At the PBEsol+D3(BJ) level, monoclinic Mg3CdZn4O8 [#6] (+2% uniaxial strain along [001]) shows an average electron effective mass of 0.20 m0.
At the DFT-PBE level, α-zinc phosphide (+1.6% uniaxial strain along [100]) (remark: doubtful: the gap is so narrow that the bands may be inverted) shows an average electron effective mass of 0.15 m0.
At the DFT-PBEsol level, rhombohedral BaAl2SnO6 [#155] (at 3 GPa) (remark: doubtful: the gap is so narrow that the bands may be inverted) shows an average electron effective mass of 0.17 m0.
At the rVV10 level, monoclinic Ge4STeSe2 [#6] shows an average electron effective mass of 0.24 m0.
At the DFT-r2SCAN level, K3Cl2I [P-6m2] (at 2 GPa) shows an average electron effective mass of 0.43 m0.
At the DFT-PBEsol level, Hf2GeO6 [P-3m1] (on the lattice of Hf2ZrO6) shows an average electron effective mass of 0.67 m0.
According to DFT-PBE, orthorhombic YScAl2N4 [#25] has an average electron effective mass of 0.35 m0.
According to AM05, rhombohedral Pb7S4Se3 [#166] (remark: doubtful: the gap is so narrow that the bands may be inverted) has an average electron effective mass of 0.11 m0.
According to DFT-PBE, tetragonal TlAg2AsO4 [#121] has an average electron effective mass of 0.58 m0.
According to PBE+D3(BJ), monoclinic RbP2BiSe6 [#4] (remark: doubtful) has an average electron effective mass of 1.47 m0.
According to DFT-PBEsol, triclinic silver lead pyrophosphate [#2] (-2% uniaxial strain along [100]) has an average electron effective mass of 1.33 m0.
According to DFT-PBE, cubic zirconium silicate [#216] has an average electron effective mass of 0.67 m0.
According to DFT-PBE, tetragonal Mg5Cd2O7 [#139] (+1.5% biaxial strain in the (001) plane) has an average electron effective mass of 0.26 m0.
At the GLLB-SC level, ZrTi2GeO8 [P2] (-1.5% uniaxial strain along [010]) shows an average electron effective mass of 1.63 m0.
According to DFT-PBEsol, an ultrathin sheet of ordered W0.5Mo0.5S2 (+1% uniaxial strain in its plane, at right angles to a shortest lattice vector) has an average electron effective mass of 0.40 m0.
According to revTPSS, monoclinic Mg2SnSiAs4 [#5] has an average electron effective mass of 0.10 m0.
At the DFT-PBEsol level, hexagonal BaAlGaO3Br2 [#190] shows an average electron effective mass of 0.33 m0.
In experiments on AlAs (zincblende, F-43m), the electron mass is 0.35 m_e (300 K). According to DFT-PBEsol, wurtzite AlAs [P63mc] (remark: doubtful) has an average electron effective mass of 0.31 m0.
According to DFT-PBE, NaRb3H4 [Pmmm] has an average electron effective mass of 0.49 m0.
According to RPBE, TiSiO4 [C2] (+2% biaxial strain in the (001) plane) (remark: doubtful) has an average electron effective mass of 7.29 m0.
At the DFT-PBE level, trigonal ordered Sn0.2Si0.8C [#156] (+4.5% uniaxial strain along [11-20]) shows an average electron effective mass of 0.45 m0.
As measured, unstrained Si (Fd-3m) has an electron mass of 0.26 mₑ (a conductivity mass). According to SCC-DFTB (tight binding), hexagonal diamond silicon [#194] (+3% biaxial strain in the (0001) plane) has an average electron effective mass of 0.07 m0.
According to DFT-PBEsol, cubic Cs3ScCl6 [#225] (on the lattice of Rb3ScCl6) (remark: doubtful) has an average electron effective mass of 1.60 m0.
According to vdW-DF-C09, trigonal PbCdSb4O12 [#162] has an average electron effective mass of 0.31 m0.
According to LAK, monoclinic ordered In0.25Al0.75N [#8] (-1.5% uniaxial strain along [010]) has an average electron effective mass of 0.28 m0.
At the PBE+D3(BJ) level, monoclinic SnGe2Si3N8 [#6] shows an average electron effective mass of 0.39 m0.
According to DFT-PBE, trigonal Hf2TiO6 [#164] has an average electron effective mass of 1.84 m0.
At the DFT-PBE level, tetragonal NaReS4 [#141] shows an average electron effective mass of 0.69 m0.
According to DFT-PBEsol, tetragonal indium vanadate [#88] (+0.75% uniaxial strain along [110]) has an average electron effective mass of 1.13 m0.
At the DFT-r2SCAN level, ZnIn2Te4 [I-4] shows an average electron effective mass of 0.14 m0.
According to PBE+D3, Cs3Cl2Br [P-6m2] has an average electron effective mass of 0.42 m0.
According to PBE+D3(BJ), monoclinic ordered MoS0.25Se1.75 [#8] (+0.8% biaxial strain in the (100) plane) (remark: doubtful) has an average electron effective mass of 0.57 m0.